Within HSE06, Cd2AgCu3Si2S8 (space group C2, #5) is found to have an atomic volume of 20.1 Å³ per atom.
Within PET-OMat-S (machine-learned potential), Si4C3Ge (space group Pm) (+1.2% shear strain between [100] and [010]) is found to have a strain energy of 0.526 meV per atom and a shearing stress (τ) of 1.115 GPa.
RbBeAs (space group P63/mmc) was studied in PET-OMAD-S (machine-learned potential) (remark: without LO-TO splitting), where its highest optical phonon frequency at Γ equals 525 cm^-1.
In2CdS4 (space group R-3m, #166) was studied in rSCAN, where its electron band mass equals 0.34 m0. Measurements on In2CdS4 (Fd-3m) find an electron mass of 0.19 m_e (single crystal, density-of-states mass from Seebeck and Hall measurements).
Hf2SeS (space group P-3m1, #164) was studied in SOGGA (remark: doubtful: it includes the strain energy of another functional's geometry), where its enthalpy of formation equals -1.39 eV atom⁻¹.
Within PBEsol, SnNiCu2 (space group R3m, #160) (at 5 GPa) is found to have a DOS within ~0.2 eV of E_F of 0.401 states/eV per atom.
Within r2SCAN, LaSr4Ba (space group Amm2, #38) is found to have a calculated bandgap of 0.00 eV.
FeSc2BaO6 (space group R-3, #148) was studied in PBEsol, where its atomic volume equals 13.0 Å³ per atom.